Calculated properties

- UNI (P4/nmm): optB88-vdW+U max. atomic spin moment ms 2.001 Bohr magnetons
- Hf3CdC2 (P6_3/mmc): GGA-PBEsol ΔEf -0.8 eV per atom
- C52H32N6 (P-1), at 1 GPa: HSE06+D3(BJ) (remark: doubtful: the cell isn't fully relaxed) volume per atom 9 A^3/atom; vs expt.: C52H32N6 (P-1) at ambient pressure: volume 10.63 Å³/atom (295 K, diffraction)
- LaAu4Ag (F-43m): r2SCAN meta-GGA D(E) averaged from about 0.2 eV below to about 0.2 eV above EF 0.540 states/eV per atom, shear modulus (VRH average) 18.76 GPa, VRH Young's modulus 53.39 GPa, C11 142.2 GPa, C12 101.5 GPa, C44 17.78 GPa
- Ag2Fe2TiSe6 (P-31m): GGA-PBEsol net magnetization 0.1 μ_B/atom
- ordered NbW0.5Mo0.5 (Fm-3m): GGA-PBEsol D(E) averaged from about 0.2 eV below to about 0.2 eV above EF 0.573 states/eV per atom, average electron speed at the Fermi level 8.245 10⁵ m/s
- NaIn2I3 (Immm): LAK calculated energy gap 2.0 eV
- Mg6OsS6O2 (I4/mmm): rVV10 max. atomic spin moment ms 1.433 Bohr magnetons